DFT results

[DFT (PBE)] Li2Ag5 (C2/m): formation enthalpy = -0.1 eV atom⁻¹
[DFT (PBEsol)] MgCdZnO3 (P3m1), F substitutional on O (F(O)) (next to 3 Cd and 3 Zn), 1/12 substitution: lattice constant a = 3.108 Å, c lattice constant = 7.819 Å, avg. dopant–NN distance (6 neighbors) = 2.335 Å, per-atom volume change ΔV/V0 = 2.080 %
[DFT (PBEsol)] bcc In (111), film thickness 6.6 Å (remark: doubtful): Fermi-level density of states = 0.532 states/eV per atom
[DFT (PBEsol)] BaGa4Se7 (Pc): lattice constant a = 7.643 Å, cell length b = 6.522 Å, c lattice constant = 14.70 Å, angle between the a and c axes of the conventional cell = 121.1 deg [expt.: a = 7.625, b = 6.511, c = 14.702 Å (X-ray diffraction, on the paper's own axes)]
[PBE0@PBE] TlBiSeTe (R3m): calculated electronic band gap = 0.9 eV
[DFT (PBEsol)] CsCl-type LiPd (Pm-3m), Ag substituting for Pd, 1 in 16: lattice constant a = 2.947 Å, avg. dopant–NN distance (8 neighbors) = 2.596 Å, per-atom volume change ΔV/V0 = 0.824 %
[PET-MAD-S 1.6 (machine-learned potential)] ordered Hf0.6Zr0.4N (Immm): formation enthalpy = -1.9 eV atom⁻¹
[DFT (PBEsol)] CdZn2Se3 (P3m1): calculated electronic band gap = 0.6 eV
[DFT-LDA] SiSe2 (Ibam): volume = 26 A^3/atom [expt.: volume = 28.25 Å³/atom (diffraction)]
[DFT (PBEsol)] ordered PtSi0.75Ge0.25 (Pm): average bond length from Si to its 8 closest atoms = 2.617 Å, average bond length from Ge to its 8 closest atoms = 2.655 Å
[rSCAN] CoNi2Si3Ge3 (Imm2) (remark: doubtful: it includes the strain energy of another functional's geometry): alloy formation enthalpy from the Immm parent compounds CoNi2Si6 and CoNi2Ge6 = 43.45 meV/atom
[DFT (PBEsol)] vacancy-ordered double perovskite Cs2TeCl6 (111) (Fm-3m), film thickness 12.1 Å: ionization energy = 6.1 eV
[DFT-LDA] HfO2 (P42/nmc), (100) surface, 7.1 Å film: CBM depth below vacuum = 2.6 eV [expt.: HfO2 (phase not stated): electron affinity = 2.7 eV]
[DFT (PBEsol)] TiSSe, Fe substituting for Ti in a sheet, 8.33% Fe: CBM depth below vacuum = 5.9 eV
[PET-OMat-S (machine-learned potential)] Pd2Si (I4/mmm), neutral missing Pd atom (v(Pd)), Si-rich chemical potentials, 24 atoms per supercell, biaxial ε∥ = +1.5% in (001): E_form = 0.9 eV
[PBE+D3(BJ)] ordered Cd0.5Hg0.5Cl2 (C2/m), two-dimensional crystal, 1L: formation enthalpy = -0.9 eV atom⁻¹